* orthorhombic copper indium telluride (CuInTe2) [Pmn21], +3% equibiaxial strain in (001): HISS theoretical Eg^dir 0.777 eV, energy relative to the unstrained structure 9.388 meV atom⁻¹, mean in-plane stress (negative in compression) 1.616 GPa [experiment: unstrained CuInTe2 (chalcopyrite, I-42d): band gap 0.95 eV (298 K)]
* tetragonal V-Pd-In compound VPd6In [P4/mmm]: MACE-MPA-0 (machine-learned potential) C44 83.90 GPa, Poisson's ratio (Hill) 0.312, longitudinal wave speed cL in a polycrystal 4.787 km/s, polycrystalline shear wave velocity 2.501 km/s, Debye temperature (elastic) 332.7 K
* orthorhombic magnesium lead zinc telluride (MgPbZn2Te4) [Amm2], fixed MgCdZn2Te4 cell: ωB97X theoretical bandgap 4.6 eV
* rhombohedral Sb3AsP12 [R3m]: rev-vdW-DF2 mean atomic volume 22 Å³ per atom
* orthorhombic V-Co compound VCo2 [Immm], fixed VPt2 cell: DFT-LDA (remark: doubtful) theoretical bandgap 0.0 eV
* trigonal CaBeAsH [P3m1]: TASK directional harmonic mean hole mass ⟨1/mh*⟩⁻¹ 0.662 m₀
* C26H26Br2N2O3 [P-1]: HSE06+D3(BJ) (remark: doubtful: the cell isn't fully relaxed) theoretical bandgap 1.8 eV
* cubic Hf-Mn-Co-Rh compound HfMnCoRh [F-43m]: r2SCAN meta-GGA mean atomic volume 15 Å³ per atom
* Au8AgPb2 [C2/m]: DFT (PBEsol) DOS near EF (about ±0.4 eV) 0.327 states/eV per atom
* tetragonal tin oxide (SnO2) [I4/m]: HSE06 hybrid DFT theoretical bandgap 3.6 eV [experiment: SnO2 (rutile, P42/mnm): band gap 3.8 eV (powder, UV-vis-NIR diffuse reflectance)]
* KAlSe2 [I4/mcm], -2.4% biaxial strain in the (001) plane: MACE-MPA-0 (machine-learned potential) energy relative to the unstrained structure 5.576 meV atom⁻¹, mean in-plane stress (negative in compression) -1.454 GPa
* orthorhombic bismuth niobium oxide (Bi3NbO7) [C2221], +2.4% equibiaxial strain in (010): r2SCAN meta-GGA (remark: doubtful) directional harmonic mean hole mass ⟨1/mh*⟩⁻¹ 1.646 m₀